Simulation summary

At the PBEsol level, Mg2Si (Fm-3m) shows a lattice parameter a of 6.325 angstrom, a density ρ of 2.013 g/cc and a mean distance to the closest neighbouring atom of 2.739 angstrom. In the lab, it shows a = 6.338 Å (cubic) and a density of 1.99 g/cm³ (300 K).
According to PBEsol, ordered Mg0.5Cd0.5S (P3m1) (uniaxial strain ∥ [0001]: +1.5%) has a lattice parameter a of 4.057 angstrom, a lattice constant c of 6.677 angstrom, a density ρ of 3.505 g/cc, a mean distance to the closest neighbouring atom of 2.475 angstrom, a min. Mg–1NN distance of 2.461 angstrom and a longest center-to-vertex distance in the Mg coordination polyhedron of 2.462 angstrom.
At the PBEsol level, InBPSb (R3m) shows a lattice parameter a of 3.899 angstrom, a lattice constant c of 19.58 angstrom, a density ρ of 5.381 g/cc, a mean distance to the closest neighbouring atom of 2.187 angstrom, a min. P–1NN distance of 1.950 angstrom and a longest center-to-vertex distance in the P coordination polyhedron of 1.950 angstrom.
According to PBEsol, bcc Sr has a lattice parameter a of 4.672 angstrom, a density ρ of 2.854 g/cc, a mean distance to the closest neighbouring atom of 4.046 angstrom and a mean interatomic distance between strontium and its 8 nearest neighbouring atoms of 4.046 angstrom. In the lab, Sr (Im-3m) shows a = 4.85 Å (γ, bcc, high-temperature phase, stable above 813 K) and a density of 2.52 g/cm³ (γ, bcc, high-temperature phase, actual measurement temperature unclear).
At the PBEsol level, hexagonal HfB2 shows a lattice parameter a of 3.127 angstrom, a lattice constant c of 3.448 angstrom, a density ρ of 11.38 g/cc, a mean distance to the closest neighbouring atom of 2.036 angstrom, a min. B–1NN distance of 1.805 angstrom and a longest center-to-vertex distance in the B coordination polyhedron of 1.805 angstrom. In experiments on it, a = 3.142, c = 3.476 Å (hexagonal) and the density is 11.2 g/cm³ (hexagonal, theoretical density).
According to PBEsol, Al2ZnO4 spinel (Fd-3m) (at 12 gigapascals) has a lattice parameter a of 7.957 angstrom, a density ρ of 4.834 g/cc, a mean distance to the closest neighbouring atom of 1.891 angstrom, a min. Al–1NN distance of 1.888 angstrom, a longest center-to-vertex distance in the Al coordination polyhedron of 1.888 angstrom and a ΔV/V of -5.135 %. As measured, Al2ZnO4 (Fd-3m) at ambient pressure has a = 8.089 Å (295 K, synchrotron powder X-ray diffraction). As measured, Al2ZnO4 (spinel, Fd-3m) at ambient pressure has a density of 4.58 g/cm³.
At the PBEsol level, half-Heusler BiNiY shows a lattice parameter a of 6.390 angstrom, a density ρ of 9.078 g/cc and a mean distance to the closest neighbouring atom of 2.767 angstrom. When it is measured, a = 6.412 Å (polycrystal).
At the PBEsol level, rocksalt NaF shows a lattice parameter a of 4.628 angstrom, a density ρ of 2.813 g/cc, a mean distance to the closest neighbouring atom of 2.314 angstrom and a mean interatomic distance between fluorine and its 6 nearest neighbouring atoms of 2.314 angstrom. Experimentally, it has a = 4.62 Å (298 K) and a density of 2.796 g/cm³ (single crystal, 300 K).
According to PBEsol, hcp Y (P63/mmc) (-0.75% biaxial strain in the (11-20) plane) has a lattice parameter a of 3.582 angstrom, a lattice constant c of 5.555 angstrom, a density ρ of 4.754 g/cc, a mean distance to the closest neighbouring atom of 3.466 angstrom, a min. Y–1NN distance of 3.466 angstrom and a longest center-to-vertex distance in the Y coordination polyhedron of 3.615 angstrom. As measured, unstrained Y (P63/mmc) has a density of 4.48 g/cm³. As measured, unstrained Y (hexagonal, P63/mmc) has a = 3.65, c = 5.73 Å.
At the PBEsol level, HfMoC (P3m1) shows a lattice parameter a of 3.105 angstrom, a lattice constant c of 4.960 angstrom, a density ρ of 11.49 g/cc and a mean distance to the closest neighbouring atom of 2.167 angstrom.
At the PBEsol level, Al3Pt2 (P-3m1) (+1.5% equibiaxial strain in (0001)) shows a lattice parameter a of 4.270 angstrom, a lattice constant c of 5.131 angstrom, a density ρ of 9.654 g/cc, a mean distance to the closest neighbouring atom of 2.512 angstrom, a min. Al–1NN distance of 2.489 angstrom and a longest center-to-vertex distance in the Al coordination polyhedron of 3.057 angstrom. In experiments on unstrained Al3Pt2 (Ni2Al3 type, P-3m1), a = 4.207, c = 5.173 Å (powder XRD with LaB6 standard). In experiments on unstrained Al3Pt2 (phase not stated), the density is 9.862 g/cm³ (phase stable below 1794 K, X-ray).
At the PBEsol level, L10 CuAu (P4/mmm) (+1.5% equibiaxial strain in (001)) shows a lattice parameter a of 2.883 angstrom, a lattice constant c of 3.434 angstrom, a density ρ of 15.15 g/cc, a mean distance to the closest neighbouring atom of 2.666 angstrom, a min. Au–1NN distance of 2.666 angstrom and a longest center-to-vertex distance in the Au coordination polyhedron of 2.883 angstrom. As measured, unstrained CuAu (tetra-auricupride, P4/mmm) has a density of 15.03 g/cm³. As measured, unstrained CuAu (P4/mmm) has a = 2.8, c = 3.67 Å (X-ray diffraction).